DFT results

crystal & space group & case & functional & remark & result & lab value \\
\hline
Ni$_3$Au$_3$Sn$_2$ & Pm & - & DFT-PBEsol & - & formation enthalpy -0.1 eV per atom & - \\
Sr2ZrTiO6 & Pmm2 & - & DFT-PBEsol & - & volume per atom 13 Å3/atom & - \\
Hg5SSe4 & R3m & +2% uniaxial strain along [0001], other dimensions held & DFT-PBEsol & - & strain energy 2.851 meV atom⁻¹; longitudinal stress in uniaxial tension (+) or compression (−) 1.645 GPa & - \\
Ti$_4$H$_5$ & P$\bar{4}$2m & (001) in-plane biaxial strain of -3% & DFT-PBE & - & electronic density of states near the Fermi level (within about 0.2 eV) 0.566 states/eV per atom; strain energy 6.947 meV atom⁻¹; average in-plane stress (tensile positive) -4.542 GPa & - \\
Tl2PBr & P4/mmm & - & SevenNet-0 (machine-learned potential) & - & stiffness matrix element C44 5.41 GPa; Voigt-Reuss-Hill Poisson ratio ν$_{VRH}$ 0.416; polycrystalline P-wave velocity 2.467 km/s; polycrystalline transverse sound velocity 0.937 km/s; θ$_D$^el 107.9 K & - \\
zinc-blende ZnSe & - & ε = +2% along [111], all other strain components zero & DFT-PBEsol & - & strain energy 2.956 meV atom⁻¹; longitudinal stress in uniaxial tension (+) or compression (−) 2.274 GPa & - \\
RuSbS & P2$_1$/c & uniaxial [010] strain of -0.75% & DFT-PBE & - & calculated minimum vertical band gap 1.134 eV & - \\
NiAs-type CrTe & P6$_3$/mmc & - & PET-OMat-S (machine-learned potential) & - & volume per atom 23 Å3/atom & volume 21.31 Å³/atom (diffraction) \\
Cd2LiGe & F-43m & - & DFT-PBE & - & electronic density of states near the Fermi level (within about 0.2 eV) 0.438 states/eV per atom; mean Fermi velocity ⟨v$_F$⟩ 8.846 10⁵ m/s; stiffness matrix element C11 44.87 GPa; stiffness matrix element C12 58.85 GPa; stiffness matrix element C44 9.46 GPa & - \\
MgCu$_2$SiO$_4$ & P$\bar{3}$m1 & - & DFT-PBE & doubtful & electronic density of states near the Fermi level (within about 0.2 eV) 0.358 states/eV per atom & - \\
CdZn3S2Se2 & Cmm2 & - & DFT-PBEsol & - & conduction-band effective mass 0.12 m0 & - \\
FePtB & Ima2 & keeping the FeNiB lattice & DFT-PBEsol & - & mean NN distance 2.083 Å; Pt-site bond length averaged over the 15 nearest neighbours 2.459 Å & - \\